DFT results

## O1 S5 Zn6 in #6
SevenNet-0 (machine-learned potential) results
remark: without LO-TO splitting
highest-frequency Γ mode without LO–TO splitting: 378 1/cm

## Bi1 Ga2 Nb4 Rh4 Sb1 in #82
B3LYP results
volume: 19.4 Å³/atom

## Br2 Cl1 Cs3 in #63
AM05 results
remark: doubtful: it includes the strain energy of another functional's geometry
mixing energy relative to CsCl and CsBr in the P63/mmc structure: 3.253 meV per atom

## Cl6 Pd1 Ra1 in #166
DFT (r2SCAN) results
remark: doubtful
electron effective mass m*: 0.58 m_0

## WZr2TiN4 in Pmm2
rev-vdW-DF2 results
DOS within ~0.2 eV of EF: 0.405 states/eV per atom

## TaHf4VC3 in P3m1
PET-OMat-S (machine-learned potential) results
volume: 15.0 Å³/atom

## Ge1 Ir1 Ru1 Ti1 in #119
DFT (r2SCAN) results
remark: without LO-TO splitting
highest-frequency Γ mode without LO–TO splitting: 262 1/cm

## ordered K₁.₅Rb₀.₅S in #115, at 0.5 GPa
hybrid DFT (HSE06) results
lowest zone-center optical phonon frequency (negative if imaginary): 67.14 1/cm

## Cd1 Mg1 O3 Zn1 in #156, -0.5% equibiaxial strain in (0001)
DFT (PBEsol) results
lowest zone-center optical phonon frequency (negative if imaginary): 47.83 1/cm
orientation-averaged phonon thermal conductivity at 300 K: 15.21 W/m·K
phonon thermal conductivity perpendicular to the c-axis at 300 K: 18.98 W/m·K
κph ∥ c at 300 K: 7.669 W/m·K
direction-averaged lattice contribution to the thermal conductivity at 300 K with every element isotopically pure: 16.13 W/m·K

## calcium tungstate in #88
PET-MAD-S 1.6 (machine-learned potential) results
volume: 13.0 Å³/atom
experiment: volume 13.04 Å³/atom (298 K, diffraction)

## SrBiBS4 in C2/m, -2.4% biaxial strain in the (100) plane
DD-r²SCANH results
theoretical energy band gap: 2.77 eV

## Ga2 Mg5 Ti1 in #21
hybrid DFT (HSE06) results
magnetic moment per atom: 0.26 μ_B/atom